First-principles data

compound; space group; case; functional; remark; result; experimental value
SrPt₂ZnMg; I4̄m2, #119; -; PBEsol+SOC; doubtful: it includes the strain energy of another functional's geometry; formation energy -0.64 eV per atom; -
BaSnSSe; Pmm2, #25; -; hybrid DFT (HSE06); -; volume 31.9 Å³ per atom; -
CsRbCaI₄; I4mm, #107; -; DFT (r2SCAN); -; "density 3.594 g/cm³; mean distance to the nearest neighbour 3.264 Å; lattice constant a 6.115 Å; lattice constant c 18.93 Å; mean distance from the I site to its first shell of neighbours 3.078 Å"; -
33R-SiC; R3m, #160; (0001) in-plane biaxial strain of +3%, no out-of-plane cell relaxation; SG4; -; theoretical band gap 1.64 eV; unstrained SiC (33R, R3m): band gap = 3.0 eV (4.2 K)
Cu₂MnSiSe₄; I4̄2m, #121; -; DFT-PBEsol; -; magnetic moment 0.62 μB per atom; -
TaNb₃PN₃; Cm, #8; -; PET-OMAD-S (machine-learned potential); -; volume 11.9 Å³ per atom; -
Sr₄SiGeO₈; F222, #22; [100], [001] shear strain component = +0.75%; DFT (r2SCAN); -; lowest optical phonon at the zone centre (negative if imaginary) 68.98 cm⁻¹; -
La₂Au; P3̄m1, #164; -; DFT-PBEsol; -; volume 30.7 Å³ per atom; -
CaEuPdPtGe₆; Amm2, #38; -; DFT (r2SCAN); -; theoretical band gap 0.00 eV; -
SrCuO₂; P4/mmm, #123; lattice fixed to that of CaCuO₂; DFT (r2SCAN); -; magnetic moment 0.00 μB per atom; -
ordered Ba₀.₅Sr₀.₅Te; R3̄m, #166; uniaxial strain ε = +3% along [112̄0]; hybrid DFT (HSE06); without LO-TO splitting; highest zone-center phonon 130 cm⁻¹; -
ZrCuAg; P4/nmm, #129; lattice fixed to that of ZrPdAg; vdW-DF; -; density of states within about 0.2 eV of the Fermi level 0.520 states/eV per atom; -
SrSi; R3̄m, #166; -; hybrid DFT (HSE06); -; "density of states within about 0.2 eV of the Fermi level 0.456 states/eV per atom; mean Fermi velocity 5.118 10⁵ m/s"; -
CsK₃Au₂Bi₂; Pm, #6; -; DFT (r2SCAN); doubtful; hole mass (harmonic mean over directions) 1.945 m_e; -
CsCo₂P₂; I4/mmm, #139; -; DFT-PBEsol; -; volume 18.9 Å³ per atom; -
MgCd₂Sn; P4/mmm, #123; -; DFT-PBEsol; -; volume 22.1 Å³ per atom; -
WAlO₄; Cmmm, #65; uniaxial strain ε = -4.5% along [001]; hybrid DFT (HSE06); without LO-TO splitting; highest zone-center phonon 915 cm⁻¹; -
ThO2; Fm-3m; at 3 GPa; SCAN; -; volume 14.4 Å³ per atom; ThO2 (Fm-3m) at ambient pressure: volume = 14.57 Å³/atom (diffraction)
LiLa2AuO2Te2; P-4m2; -; r2SCAN+D3(BJ); -; formation energy -2.30 eV per atom; -
perovskite SrFeO₃; -; -; rVV10; -; "density of states within about 0.2 eV of the Fermi level 0.244 states/eV per atom; spin polarisation near the Fermi level -31.02 %; largest spin moment on one atom 2.821 μB"; ordered moment = 2.7 μB (cubic perovskite, for Fe, spiral order, near-stoichiometric oxygen)
Lu₂S₂BrI; Pmm2, #25; -; PET-OMat-S+D3(BJ) (machine-learned potential); -; bulk modulus 29 GPa; -
PdAl; P2₁3, #198; biaxial ε∥ = +2%, (001) plane; DFT-PBEsol; -; theoretical band gap 0.00 eV; -
Ta₂MoSe₄Te₂; P3m1, #156; uniaxial strain ε = -3.6% along [112̄0]; r2SCAN+rVV10; -; "density of states within about 0.2 eV of the Fermi level 0.563 states/eV per atom; energy relative to the unstrained cell 13.76 meV/atom; uniaxial stress, positive in tension -5.283 GPa"; -
Ca₂Sn₃O₈; C2/m, #12; +2% strain along the [010] axis, no transverse cell relaxation; TASK; -; theoretical smallest direct gap 4.526 eV; -